Calculated properties

[DFT-HSE06] Ga2AlPSb2 (Cm), As substituting for Sb (As_Sb), substituted fraction x = 1/10: calculated widest DOS gap near the Fermi level EF = 1.331 eV, calculated occupied-unoccupied gap = 1.331 eV
[optB86b-vdW] AlSCl (P21/m): calculated widest DOS gap near the Fermi level EF = 3.852 eV, calculated occupied-unoccupied gap = 3.852 eV
[DFT-HSE06] AgInSe2O8 (C2/m): calculated widest DOS gap near the Fermi level EF = 3.070 eV, calculated occupied-unoccupied gap = 3.070 eV
[r2SCAN+rVV10] CuRhSiS4 (Imma): calculated widest DOS gap near the Fermi level EF = 1.079 eV, calculated occupied-unoccupied gap = 1.079 eV
[DFT-HSE06] K3NaP2O6F2 (P-3m1), neutral Na-on-K antisite (20-fold site), 28-atom cell: calculated widest DOS gap near the Fermi level EF = 6.381 eV, calculated occupied-unoccupied gap = 6.381 eV
[HISS] WO3 (P-421m): calculated widest DOS gap near the Fermi level EF = 3.143 eV, calculated occupied-unoccupied gap = 3.143 eV; vs observed: WO3 (P21/c): band gap 2.68 eV (bulk)
[HSEsol] chalcopyrite ZnSnAs2, P substituting for As (P_As), substituted fraction x = 1/16: calculated widest DOS gap near the Fermi level EF = 0.648 eV, calculated occupied-unoccupied gap = 0.648 eV; vs observed: undoped ZnSnAs2 (I-42d): band gap 0.7 eV (polycrystal, thermal gap from Arrhenius slope of high-temperature conductivity)
[optB88-vdW] IrAsTe (P213), Sb substituting for As (Sb_As), substituted fraction x = 1/8: calculated widest DOS gap near the Fermi level EF = 0.841 eV, calculated occupied-unoccupied gap = 0.841 eV
[DFT-r2SCAN] Cs2Cd2OSe2 (C2/m), S substituting for Se (S_Se), substituted fraction x = 1/8: calculated widest DOS gap near the Fermi level EF = 2.033 eV, calculated occupied-unoccupied gap = 2.033 eV
[DD-RSH-CAM] BiGaO3 (Pmc21), Ge substituting for Bi (Ge_Bi), substituted fraction x = 1/6 (remark: doubtful): calculated widest DOS gap near the Fermi level EF = 2.094 eV
[DFT-HSE06] ordered In0.125Ga0.375Al0.5As (Cm): calculated widest DOS gap near the Fermi level EF = 1.364 eV, calculated occupied-unoccupied gap = 1.364 eV
[DFT-PBEsol] MgCu2SiTe4 (I-42m), Ge substituting for Si (Ge_Si), substituted fraction x = 1/4: calculated widest DOS gap near the Fermi level EF = 0.400 eV, calculated occupied-unoccupied gap = 0.400 eV
[DD-RSH-CAM] CN (Pnnm): calculated widest DOS gap near the Fermi level EF = 6.135 eV, calculated occupied-unoccupied gap = 6.135 eV
[B1WC] ordered Ga0.75Al0.25P (P3m1): calculated widest DOS gap near the Fermi level EF = 2.260 eV, calculated occupied-unoccupied gap = 2.260 eV
[DFT-HSE06] CsAcS2 (R-3m), As substituting for S (As_S), substituted fraction x = 1/14: calculated widest DOS gap near the Fermi level EF = 1.386 eV, calculated occupied-unoccupied gap = 1.067 eV, total spin magnetic moment of the cell = 1 Bohr magnetons, largest local magnetic moment (spin contribution) = 0.636 Bohr magnetons
[revPBE0] GeCu2O4 (Fddd), W substituting for Ge (W_Ge), substituted fraction x = 1/4: calculated widest DOS gap near the Fermi level EF = 2.565 eV, calculated occupied-unoccupied gap = 0.726 eV, total spin magnetic moment of the cell = 0.000 Bohr magnetons, largest local magnetic moment (spin contribution) = 0.718 Bohr magnetons